DFT results

With DFT (PBEsol), we obtain for monoclinic K$_{2}$TiCl$_{6}$ (No. 14) an E$_{form}$ of -1.85 eV per atom. Experimentally, K2TiCl6 (Fm-3m) has a formation enthalpy of -1747 kJ/mol.

Calculations on monoclinic LiCrS$_{2}$ (No. 12) with DFT (PBEsol) yield a mean atomic volume of 14.9 Å³/atom. Experimentally, LiCrS2 (P-3m1) has a volume of 15.57 Å³/atom (diffraction).

Calculations on rhombohedral RbKSn$_{2}$O$_{3}$ (No. 166) (under biaxial strain of -1% in the (0001) plane) with SevenNet-0+D3(BJ) (machine-learned potential) yield a mean atomic volume of 21.3 Å³/atom.

With PET-OMat-S (machine-learned potential), we obtain for trigonal ordered Mo$_{0.375}$W$_{0.625}$N (No. 164) a lowest zone-center optical phonon frequency (negative if imaginary) of -67.92 1/cm.